compound  symmetry  system  theory  result  experimental value
Sc2OsSi  Fm-3m  -  PBE  ρ 7.52 g/cm³; decomposition energy ΔE_d (compound minus competing phases) 191 meV/atom; cohesive energy 5.79 eV/atom; N(E_F) 0.37 per eV per atom  -
PuSiO₄  I4₁/amd, no. 141  -  r2SCAN  maximum atomic magnetic moment μ_max 3.56 Bohr magnetons  -
Be₃Cu₂S₄  P4̄m2, no. 115  -  r2SCAN  E_f -0.8 eV/atom  -
AuLi₃C₄  R32, no. 155  -  DD-r2SCANH with spin-orbit coupling  calculated electronic band gap 4.2 eV  -
RbPO2F2  Pnma  -  r2SCAN  volume 17 A^3/atom  volume = 17.12 Å³/atom (diffraction)
ordered Zr₀.₅Ti₀.₅O₂  I4₁/a, no. 88  -  HSE06  calculated electronic band gap 4.9 eV  Zr0.5Ti0.5O2 (alloy, Pbcn): band gap = 3.65 eV (diffuse reflectance at room temperature)
CoRbF₄  P4/mbm, no. 127  -  HSE06  E_f -2.5 eV/atom  -
Ti₂Na₂TeO₈  C2/m, no. 12  -  r2SCAN  volume 13 A^3/atom  -
Rh₇U₄Sb₆  Im3̄m, no. 229  -  PBE  maximum atomic magnetic moment μ_max 2.24 Bohr magnetons; saturation magnetization 0.35 T; unsigned degree of spin polarisation at E_F 50 %; energy by which FM order is favored over the best competing order 0.0 meV per magnetic atom  -
GaNaCs₂P₂  Ibam, no. 72  -  r2SCAN+rVV10  ρ 4.07 g/cm³; decomposition energy ΔE_d (compound minus competing phases) -47 meV/atom; cohesive energy 2.76 eV/atom  GaNaCs2P2 (phase not stated): density = 4.01 g/cm³ (orthorhombic, X-ray density)
ordered Cs₀.₅Rb₀.₅SrF₃  R3, no. 146  -  r2SCAN  volume 23 A^3/atom  -
Al₂FeZr₆  P6̄2m, no. 189  -  PBEsol  ρ 6.22 g/cm³; N(E_F) 1.21 per eV per atom  -
LiAgPdI6  R-3  -  HSE06  calculated electronic band gap 0.9 eV  -
Y₂TeSe₂  C2/m, no. 12  -  HSE06  E_f -2.0 eV/atom  -
TaCsI₆  R3̄, no. 148  -  HSE06 with spin-orbit coupling  Rashba contribution to the spin texture at the conduction band edge (HSE06) 0.0 %; ΔE_valley (VBM, HSE06) 0.000 meV; E_g^dir − E_g (HSE06+SOC) 0.07 eV  -
Sr(OH)Br (strontium hydroxide bromide)  P2₁3, no. 198  -  r2SCAN+rVV10  ρ 4.03 g/cm³; cohesive energy 4.38 eV/atom  -
WO₃ (tungsten trioxide)  I222, no. 23  -  r2SCAN+rVV10  volume 13 A^3/atom  WO3 (P21/c): volume = 13.22 Å³/atom (diffraction)
CuCa₂O₂Br₂  I4/mmm, no. 139  -  PBE  E_f -1.9 eV/atom  -
Ga₃V₅  I4/mcm, no. 140  -  PBE  B_0 160 GPa  -
LaH(CN₂)  P2₁/m, no. 11  -  PBEsol, on the structure from r2SCAN+rVV10, of the electrons alone  refractive index n (PBEsol) 2.286; PBEsol-calculated refractive-index anisotropy Δn 0.622  -
CrV₂C₂  Cmcm, no. 63  -  r2SCAN  magnetization M 0.0 μB/atom  -
AlLa₂As  Cmcm, no. 63  -  r2SCAN  ρ 5.15 g/cm³; decomposition energy ΔE_d (compound minus competing phases) 55 meV/atom; cohesive energy 4.68 eV/atom; N(E_F) 0.68 per eV per atom  -
SnCoF₆  R3̄, no. 148  -  r2SCAN+U  B_0 25 GPa  -
FeCl2F  Cc  -  r2SCAN+U+rVV10  magnetization M 0.0 μB/atom  -
Th₅Gd₂O₁₃  P1, no. 1  -  r2SCAN, Reuss's bound at 300 K  Reuss bulk modulus K_R at 300 K (r2SCAN) 165 GPa  -
Mn₇S₂Cl₁₀  P3̄m1, no. 164  -  r2SCAN+U+rVV10  calculated minimum direct energy gap 3.64 eV  -
KSbF₆ (potassium hexafluoroantimonate)  R3̄, no. 148  -  r2SCAN  ρ 3.12 g/cm³; cohesive energy 3.84 eV/atom  KSbF6 (cubic, Ia-3): density = 3.457 g/cm³
Yb₂AsI  R3̄m, no. 166  -  r2SCAN  magnetization M 0.0 μB/atom  -
BeP2O6  C2  -  GW (G₀W₀@r2SCAN)  calculated electronic band gap 10.0 eV  -
PtFe₃  Pm3̄n, no. 223  -  PBE  volume 13 A^3/atom  PtFe3 (Pm-3m): volume = 12.97 Å³/atom (diffraction)
Hf2Zr2Cu  I4/mmm  no spin  PBE  ρ 9.74 g/cm³; cohesive energy 5.81 eV/atom; N(E_F) 1.04 per eV per atom  -
MnF₃ (manganese(III) fluoride)  C2/c, no. 15  -  r2SCAN+U  ρ 3.67 g/cm³; decomposition energy ΔE_d (compound minus competing phases) -83 meV/atom  density = 3.701 g/cm³ (monoclinic, VF3 type, powder, 291 K, X-ray diffraction)